Simulation summary

| compound | symmetry | case | method | remark | highest phonon wavenumber at q = 0 (without LO–TO splitting) [cm⁻¹] | observed |
|---|---|---|---|---|---|---|
| hexagonal CrSi2 | - | - | DFT-PBEsol | without LO-TO splitting | 483 | highest zone-centre phonon = 456 cm⁻¹ (the highest Raman-active mode, at 295 K, by Raman spectroscopy, on a single crystal) |
| tetragonal AuAg4 | I4/m, #87 | at 5 GPa | PET-OMat-S (machine-learned potential) | without LO-TO splitting | 159 | - |
| rhombohedral CsRbHCl | R3m, #160 | - | PET-OMat-S (machine-learned potential) | without LO-TO splitting | 517 | - |
| C15 TaCr2 | - | - | SevenNet-l3i5 (machine-learned potential) | without LO-TO splitting | 372 | - |